CdZnTe₂ (space group P3m1, No. 156), pressure: 6 GPa; GGA-PBEsol; unit cell dimension a: 4.254 Å; unit-cell edge length c: 7.122 Å; crystal density: 6.443 g/cm³; average distance from each atom to its closest neighbor: 2.591 Å; smallest first-neighbour distance of cadmium: 2.694 Å; longest center-to-vertex distance in the Cd coordination polyhedron: 2.698 Å
MgPbSSe (space group R3m, No. 160), (112̄0) in-plane biaxial strain of -2.4%; GGA-PBE; unit cell dimension a: 3.986 Å; unit-cell edge length c: 19.81 Å; crystal density: 6.125 g/cm³; average distance from each atom to its closest neighbor: 2.716 Å; smallest first-neighbour distance of selenium: 2.718 Å; longest center-to-vertex distance in the Se coordination polyhedron: 3.022 Å
ZnNi₃O₄ (space group R3̄m, No. 166), (0001) in-plane biaxial strain of -2%; GGA-PBEsol; unit cell dimension a: 5.773 Å; unit-cell edge length c: 7.359 Å; crystal density: 7.165 g/cm³; average distance from each atom to its closest neighbor: 2.069 Å; smallest first-neighbour distance of nickel: 2.069 Å; longest center-to-vertex distance in the Ni coordination polyhedron: 2.069 Å
YLuSi₂O₇ (space group C2, No. 5), uniaxial [001] strain of +0.8%; r²SCAN; unit cell dimension a: 6.816 Å; lattice constant b: 8.884 Å; unit-cell edge length c: 4.771 Å; crystal density: 5.076 g/cm³; average distance from each atom to its closest neighbor: 1.738 Å; smallest first-neighbour distance of yttrium: 2.238 Å
InAl3P2As2 (space group R3m), -2.25% biaxial strain in the (0001) plane; GGA-PBEsol; unit cell dimension a: 3.925 Å; unit-cell edge length c: 79.64 Å; crystal density: 3.821 g/cm³; average distance from each atom to its closest neighbor: 2.399 Å; smallest first-neighbour distance of arsenic: 2.424 Å; longest center-to-vertex distance in the As coordination polyhedron: 2.615 Å
L10 NiFe (space group P4/mmm, No. 123); GGA-PBEsol; unit cell dimension a: 2.476 Å; unit-cell edge length c: 3.542 Å; crystal density: 8.759 g/cm³; average distance from each atom to its closest neighbor: 2.476 Å; smallest first-neighbour distance of nickel: 2.476 Å; longest center-to-vertex distance in the Ni coordination polyhedron: 2.490 Å; vs experiment: a = 2.533, c = 3.582 Å (tetrataenite, X-ray diffraction); NiFe (tetrataenite, P4/mmm): density 8.28 g/cm³
HfZrSe4 (space group I-4m2), -1.5% uniaxial strain along [001]; GGA-PBEsol; unit cell dimension a: 5.276 Å; unit-cell edge length c: 10.76 Å; crystal density: 6.493 g/cm³; average distance from each atom to its closest neighbor: 2.629 Å; smallest first-neighbour distance of zirconium: 2.639 Å; longest center-to-vertex distance in the Zr coordination polyhedron: 2.651 Å
KNiW₂O₈ (space group P3̄m1, No. 164); PBE+U; unit cell dimension a: 5.856 Å; unit-cell edge length c: 7.208 Å
SiGe (space group Cm, No. 8); GGA-PBEsol; unit cell dimension a: 12.99 Å; lattice constant b: 3.919 Å; unit-cell edge length c: 5.542 Å; crystal density: 3.930 g/cm³; average distance from each atom to its closest neighbor: 2.377 Å; β (conventional cell): 115.2 °
B1 InN, pressure: 10 GPa; GGA-PBE; unit cell dimension a: 4.612 Å; crystal density: 8.723 g/cm³; average distance from each atom to its closest neighbor: 2.306 Å; ⟨d⟩ from the In site to its 6 NNs: 2.306 Å; vs experiment: InN (P63mc) at ambient pressure: density 6.81 g/cm³ (298 K)
1T-TaSe₂ (space group P3̄m1, No. 164), (0001) in-plane biaxial strain of -1.5%; PBE+D3(BJ); unit cell dimension a: 3.387 Å; unit-cell edge length c: 6.193 Å; crystal density: 9.149 g/cm³; average distance from each atom to its closest neighbor: 2.587 Å; smallest first-neighbour distance of selenium: 2.587 Å; longest center-to-vertex distance in the Se coordination polyhedron: 2.587 Å; vs experiment: unstrained TaSe2 (1T, P-3m1): density 8.569 g/cm³; unstrained TaSe2 (P-3m1): a = 3.47, c = 6.256 Å (3 K, neutron powder diffraction)
K₂NaCl₃ (space group I4/mmm, No. 139), (001) in-plane biaxial strain of -1%; GGA-PBE; unit cell dimension a: 4.338 Å; unit-cell edge length c: 18.39 Å; crystal density: 1.992 g/cm³; average distance from each atom to its closest neighbor: 2.980 Å; smallest first-neighbour distance of sodium: 2.913 Å; longest center-to-vertex distance in the Na coordination polyhedron: 3.067 Å
zinc-blende InSb; DFT-LDA; unit cell dimension a: 6.461 Å; crystal density: 5.827 g/cm³; average distance from each atom to its closest neighbor: 2.798 Å; vs experiment: a = 6.479 Å (298 K), density 5770 kg/m³ (cubic -43m)
famatinite-type Cu₃AsSe₄, pressure: 3 GPa; DFT-LDA; unit cell dimension a: 5.423 Å; unit-cell edge length c: 10.73 Å; crystal density: 6.122 g/cm³; average distance from each atom to its closest neighbor: 2.324 Å; smallest first-neighbour distance of arsenic: 2.425 Å; longest center-to-vertex distance in the As coordination polyhedron: 2.425 Å; vs experiment: Cu3AsSe4 (I-42m) at ambient pressure: a = 5.57, c = 10.957 Å (298 K), density 5.61 g/cm³
HfW₂MoN₄ (space group P3̄m1, No. 164), (112̄0) in-plane biaxial strain of +2.4%; r²SCAN; unit cell dimension a: 2.926 Å; unit-cell edge length c: 11.87 Å; crystal density: 13.45 g/cm³; average distance from each atom to its closest neighbor: 2.220 Å; smallest first-neighbour distance of molybdenum: 2.224 Å; longest center-to-vertex distance in the Mo coordination polyhedron: 2.232 Å
LiBS₂ (space group R3m, No. 160); GGA-PBE; unit cell dimension a: 3.377 Å; unit-cell edge length c: 18.74 Å; crystal density: 2.204 g/cm³; average distance from each atom to its closest neighbor: 1.976 Å
Ge₃Si (space group P4̄m2, No. 115); GGA-PBEsol; unit cell dimension a: 3.977 Å; unit-cell edge length c: 5.609 Å; crystal density: 4.604 g/cm³; average distance from each atom to its closest neighbor: 2.424 Å; smallest first-neighbour distance of silicon: 2.415 Å; longest center-to-vertex distance in the Si coordination polyhedron: 2.415 Å
Mo₃Co₃Ge₂Si (space group P6̄, No. 174); GGA-PBEsol; unit cell dimension a: 6.020 Å; unit-cell edge length c: 3.696 Å; crystal density: 9.134 g/cm³; average distance from each atom to its closest neighbor: 2.379 Å
CuPt-ordered Ga2AsSb (space group R3m); GGA-PBE; unit cell dimension a: 4.236 Å; unit-cell edge length c: 20.76 Å; crystal density: 5.191 g/cm³; average distance from each atom to its closest neighbor: 2.543 Å; smallest first-neighbour distance of gallium: 2.488 Å; longest center-to-vertex distance in the Ga coordination polyhedron: 2.690 Å
GaTe, atomically thin sheet; GGA-PBEsol; unit cell dimension a: 4.052 Å; average distance from each atom to its closest neighbor: 2.551 Å; thickness between the outermost atoms: 4.988 Å; smallest first-neighbour distance of tellurium: 2.664 Å; longest center-to-vertex distance in the Te coordination polyhedron: 2.664 Å
Co₁₀NiCu (space group P3m1, No. 156), (0001) in-plane biaxial strain of -0.8%; GGA-PBE; unit cell dimension a: 2.482 Å; unit-cell edge length c: 24.55 Å; crystal density: 9.027 g/cm³; average distance from each atom to its closest neighbor: 2.463 Å; smallest first-neighbour distance of nickel: 2.482 Å; longest center-to-vertex distance in the Ni coordination polyhedron: 2.506 Å
Mo₂VReS₈ (space group Pmm2, No. 25); PBE+D3(BJ); unit cell dimension a: 3.146 Å; lattice constant b: 11.62 Å; unit-cell edge length c: 5.441 Å; crystal density: 5.721 g/cm³; average distance from each atom to its closest neighbor: 2.367 Å; smallest first-neighbour distance of sulfur: 2.338 Å
vysotskite (PdS) (space group P42/m), at 6 GPa; r²SCAN; unit cell dimension a: 6.375 Å; unit-cell edge length c: 6.552 Å; crystal density: 6.908 g/cm³; average distance from each atom to its closest neighbor: 2.308 Å; smallest first-neighbour distance of sulfur: 2.305 Å; longest center-to-vertex distance in the S coordination polyhedron: 2.333 Å; vs experiment: PdS (B34, P42/m) at ambient pressure: density 6.6 g/cm³; PdS (P42/m) at ambient pressure: a = 6.429, c = 6.608 Å (diffraction)
HfZrO₄ (space group Pmmn, No. 59); DFT-LDA; unit cell dimension a: 3.545 Å; lattice constant b: 3.545 Å; unit-cell edge length c: 10.19 Å; crystal density: 8.657 g/cm³; average distance from each atom to its closest neighbor: 2.063 Å; smallest first-neighbour distance of zirconium: 2.069 Å
BaSrTiSnO₆ (space group Pmmm, No. 47), pressure: 2.5 GPa; r²SCAN; unit cell dimension a: 4.018 Å; lattice constant b: 5.657 Å; unit-cell edge length c: 5.677 Å; crystal density: 6.273 g/cm³; average distance from each atom to its closest neighbor: 2.145 Å
Sr₄CaMn₅O₁₅ (space group P2/m, No. 10); PBE+U; unit cell dimension a: 8.571 Å; lattice constant b: 3.916 Å; unit-cell edge length c: 8.586 Å; β (conventional cell): 90.10 °
TiSnS₄, atomically thin sheet; GGA-PBE; unit cell dimension a: 3.556 Å; lattice constant b: 6.291 Å; average distance from each atom to its closest neighbor: 2.486 Å; thickness between the outermost atoms: 2.901 Å; smallest first-neighbour distance of tin: 2.548 Å; longest center-to-vertex distance in the Sn coordination polyhedron: 2.623 Å
Hf₂Ni₃Ge (space group P6₃/mmc, No. 194); GGA-PBE; unit cell dimension a: 5.024 Å; unit-cell edge length c: 7.867 Å
In₂GaAl₂N₅ (space group R3m, No. 160); GGA-PBEsol; unit cell dimension a: 3.277 Å; unit-cell edge length c: 40.59 Å; crystal density: 5.587 g/cm³; average distance from each atom to its closest neighbor: 1.944 Å
rock-salt NaF (space group Fm-3m); r²SCAN; unit cell dimension a: 4.582 Å; crystal density: 2.899 g/cm³; average distance from each atom to its closest neighbor: 2.291 Å; smallest first-neighbour distance of sodium: 2.291 Å; longest center-to-vertex distance in the Na coordination polyhedron: 2.291 Å; vs experiment: a = 4.62 Å (cubic), density 2.79 g/cm³ (cubic, single crystal, 298 K)
TaMo2CN2 (space group Cm), +1.6% biaxial strain in the (100) plane; GGA-PBEsol; unit cell dimension a: 7.524 Å; lattice constant b: 2.945 Å; unit-cell edge length c: 5.831 Å; crystal density: 10.88 g/cm³; average distance from each atom to its closest neighbor: 2.182 Å; smallest first-neighbour distance of carbon: 2.178 Å
Pb₂ZrTiO₆ (space group I4mm, No. 107), uniaxial [001] strain of +0.5%; GGA-PBE; unit cell dimension a: 5.695 Å; unit-cell edge length c: 8.704 Å; crystal density: 7.642 g/cm³; average distance from each atom to its closest neighbor: 2.051 Å; smallest first-neighbour distance of titanium: 1.800 Å; longest center-to-vertex distance in the Ti coordination polyhedron: 1.991 Å